Formula	Space group	System	Theory	Remark	Calculated band gap [eV]	experiment
Li2CdSiSeSTe2	Cm	-	PBEsol+SOC	-	0.73	-
hexagonal AlAu2GaO4	P-6m2, #187	-	HISS	-	1.91	-
NaKTl2Br4	Cmmm	-	MS1	-	2.72	-
wurtzite zinc(II) sulfide	P63mc, #186	-	DFT (LDA)	-	1.96	band gap = 3.87 eV
Cs3F2I	P-3m1	-	hybrid DFT (HSE06)	-	4.28	-
hexagonal AgNaTe	P63/mmc, #194	-	LAK	-	0.81	-
ZnAl2Se4	I-42m	-	hybrid DFT (HSE06)	-	3.09	ZnAl2Se4 (I-4): band gap = 3.52 eV (13 K, optical energy gap)
trigonal STeZn2	P3m1, #156	+3% uniaxial strain along [11-20], other dimensions held	GW (G0W0 from HSE06)	-	1.66	unstrained ZnS0.5Te0.5 (alloy): band gap = 2.36 eV
orthorhombic RbIO3 (rubidium iodate)	Pmn21, #31	on the lattice of CsIO3	hybrid DFT (HSE06)	-	4.54	unstrained RbIO3 (R3m): optical gap = 4.0 eV (at an unstated temperature)
cubic PtRh3	Pm-3m, #221	-	HISS	-	0.00	-
Ca2AuBi	Immm	-	hybrid DFT (HSE06)	doubtful: the k-points may have missed a band edge, or a crossing of bands	0.00	-
ZnLaLuSiO6	R3	-	hybrid DFT (HSE06)	-	6.20	-
monoclinic K2HgBr4 (potassium tetrabromomercurate)	C2/m, #12	-	DD-r2SCANH	-	4.21	-
trigonal C6HfNb3Ta2	P3m1, #156	-	HSEsol	-	0.00	-
tetragonal AgLaMg4	P4/mmm, #123	on the lattice of Mg4ScAg	hybrid DFT (HSE06)	-	0.00	-
tetragonal CaFe2PSi	I4mm, #107	-	r2SCAN-L	-	0.00	-